First-principles data

| Compound | Space group | Functional | Result | experimental value |
|---|---|---|---|---|
| orthorhombic EuLiPSe₄ | Ama2 | vdW-DF-cx | lattice parameter a 9.709 Å; unit cell dimension b 9.765 Å; lattice parameter c 7.220 Å | a = 10.559, b = 10.415, c = 6.492 Å (crystal structure refinement, on the paper's own axes) |
| alpha-Na₂B₄O₇ | P1̄ | HSE06+D3 | lattice parameter a 6.480 Å; unit cell dimension b 8.528 Å; lattice parameter c 10.378 Å; α 93.20 °; lattice parameter β 94.87 °; angle between the a and b axes 90.53 ° | - |
| antifluorite Li₂Te | - | PBEsol | lattice parameter a 6.445 Å | a = 6.51 Å (cF12) |
| phenacite-type WLi₂O₄ | - | revPBE | lattice parameter a 14.780 Å; lattice parameter c 9.855 Å | a = 14.376, c = 9.616 Å (powder X-ray diffraction) |
| orthorhombic Cu₂Y | Imma | r2SCAN | lattice parameter a 4.295 Å; unit cell dimension b 6.859 Å; lattice parameter c 7.196 Å | a = 4.308, b = 6.891, c = 7.303 Å (diffraction, on the paper's own axes) |
| monoclinic Hg₃Tl₂Te₄ | C2/c | HSE06 | lattice parameter a 13.134 Å; unit cell dimension b 7.351 Å; lattice parameter c 14.395 Å; lattice parameter β 116.96 ° | - |
| LiGaS2 | Pna21 | PBEsol | lattice parameter a 6.503 Å; unit cell dimension b 7.838 Å; lattice parameter c 6.210 Å | a = 6.516, b = 7.864, c = 6.221 Å (powder X-ray diffraction, on the paper's own axes) |
| pyrite-type NiSe₂ | - | HSEsol | lattice parameter a 5.993 Å | a = 5.96 Å (pyrite) |
| K2Mn(SO4)2·2H2O | P-1 | rVV10 | lattice parameter a 6.509 Å; unit cell dimension b 7.287 Å; lattice parameter c 10.758 Å; α 72.56 °; lattice parameter β 74.31 °; angle between the a and b axes 70.13 ° | - |
| 2H-ZnS | - | vdW-DF-cx | lattice parameter a 3.796 Å; lattice parameter c 6.233 Å | a = 3.819, c = 6.246 Å (wurtzite) |
| zircon-type ZrSiO₄ | - | HSE06 | lattice parameter a 6.617 Å; lattice parameter c 5.965 Å | a = 6.606, c = 5.977 Å (zircon, tetragonal) |
| L10 HgPt | - | HSE06 | lattice parameter a 3.000 Å; lattice parameter c 3.894 Å | a = 2.971, c = 3.825 Å (diffraction) |